Computed values

SmMoO<sub>4</sub>Cl (space group No. 12), (0 0 1)-oriented surface by r2SCAN -> r2SCAN E<sub>ads</sub>(H<sub>2</sub>, molecular) -0.15 eV
strontium cadmium phosphide (SrCd<sub>2</sub>P<sub>2</sub>) (space group No. 164), start: r²SCAN by G0W0@r2SCAN -> G0W0-corrected r2SCAN minimum direct band gap 1.50 eV, G₀W₀/r²SCAN gap difference E<sub>g</sub>(direct) − E<sub>g</sub>(fundamental) 0.00 eV [experiment: band gap 1.29 eV (a direct gap, at 298 K, by photoluminescence, on a powder)]